First-principles data

According to r²SCAN+rVV10, Ag₂TeS₃ [Cc, #9] has a mean atomic volume of 23.0 Å^3/atom. In the lab, it shows a volume of 22.90 Å³/atom (diffraction). According to DFT (PBE), BaRh₂P₂ (barium rhodium phosphide) [I4/mmm, #139] has a mean atomic volume of 20.0 Å^3/atom. According to r2SCAN meta-GGA, BaSrCu5O8 [Pmmm] has a mean atomic volume of 14.9 Å^3/atom. According to HSE06 hybrid DFT, CaMnTc₂O₆ (calcium manganese technetium oxide) [R3, #146] has a mean atomic volume of 11.3 Å^3/atom. According to r2SCAN meta-GGA, Mn₃Ni₃SbAs₂ [P6̄2m, #189] has a mean atomic volume of 14.7 Å^3/atom. According to r2SCAN meta-GGA, ζ-Mn2N [Pbcn] has a mean atomic volume of 11.2 Å^3/atom. At the r2SCAN meta-GGA level, ZnBeSi₂O₆ [C222, #21] shows a mean atomic volume of 12.3 Å^3/atom. According to r2SCAN meta-GGA, LaB2N3 [P63/mcm] has a mean atomic volume of 11.6 Å^3/atom.